| Crystal | Space group | System | experimental value | Theory | Result |
|---|---|---|---|---|---|
| Au-In-Sn compound AuInSn | P4/nmm | - | - | SevenNet-0 (machine-learned potential) | average volume per atom 26 Å^3/atom |
| wurtzite beryllium sulfide | P6_3mc | - | BeS (F-43m): bulk modulus 105 GPa | PET-OMAD-S (machine-learned potential) | bulk modulus B 92 GPa |
| RuRh | P-3m1 | - | - | PBEsol | heat of formation 0.0 eV/atom |
| titanium niobium carbide (TiNbC2) | P4/mmm | (1+1) SL | - | r2SCAN | average volume per atom 11 Å^3/atom |
| indium aluminum nitride (In2AlN3) | P-3m1 | - | - | WC | computed bandgap 1.2 eV |
| nickel lead oxide (Ni3Pb2O2) | R-3m | - | - | PET-OMAD-S (machine-learned potential) | lowest Γ-point phonon frequency excluding acoustic modes (imaginary reported as negative) 62.85 cm^-1 |
| scandium indium gallium nitride (ScInGaN3) | P3m1 | under biaxial strain of +2.25% in the (0001) plane | - | HSE06 | computed bandgap 2.6 eV |
| indium aluminum nitride (InAlN2) | P3m1 | - | - | PBEsol | bulk modulus B 162 GPa |
| wurtzite AlN | P63mc | +3% uniaxial strain along [1-100] | unstrained AlN (2H, P63mc): band gap 6.2 eV (direct) | HSE06@PBE | computed bandgap 5.3 eV |
| Pd-In compound Pd2In3 | P-3m1 | - | - | PBEsol | average volume per atom 20 Å^3/atom |
| NaNCO | R3m | under biaxial strain of +1.5% in the (0001) plane | - | PBEsol | directionally averaged hole effective mass (harmonic mean) 2.508 m0; total energy per atom referenced to zero strain 0.461 meV per atom; average in-plane stress (tensile positive) 0.548 GPa |
| Mo-Cu-Al compound MoCu2Al | F-43m | - | - | r2SCAN | N(E) within ~0.2 eV of EF 0.464 states/eV per atom; Fermi-surface average of vF 4.279 10⁵ m/s; spin polarization near the Fermi level -12.89 %; largest local spin magnetic moment μ_spin 1.452 μB |